DFT results

ZrGeO4 in P-421m
functional: DFT-HSE06
computed minimum vertical gap between the valence and conduction bands: 4.32 eV
computed band gap including spin-orbit coupling: 4.31 eV

La16MnO16Se3S8 in Fmm2
functional: DFT-HSE06
computed minimum vertical gap between the valence and conduction bands: 2.44 eV

PtIn6Ga2O8 in Fm-3m
functional: DFT-HSE06
computed minimum vertical gap between the valence and conduction bands: 1.63 eV
computed band gap including spin-orbit coupling: 1.47 eV

GeP$_4$Se$_8$ in F$\bar{4}$3m
functional: DFT-HSE06
computed minimum vertical gap between the valence and conduction bands: 1.33 eV
computed band gap including spin-orbit coupling: 0.57 eV

In3GaP4 in P-43m
functional: r2SCAN+rVV10
computed minimum vertical gap between the valence and conduction bands: 1.26 eV
observed: In0.75Ga0.25P (P63mc): band gap = 1.6 eV (nanostructure, 10 K, photoluminescence assigned to band-to-band emission)

Ba$_3$Al$_2$P$_4$ in C2/c
functional: DFT-HSE06
computed minimum vertical gap between the valence and conduction bands: 1.76 eV

MgSc$_2$O$_4$ in Fd$\bar{3}$m
functional: DFT-HSE06
computed minimum vertical gap between the valence and conduction bands: 5.72 eV

Li$_2$ZnSnS$_4$ in I$\bar{4}$
functional: DFT-HSE06
computed minimum vertical gap between the valence and conduction bands: 3.33 eV
observed: Li2ZnSnS4 (Pc): band gap = 2.87 eV (powder, diffuse reflectance)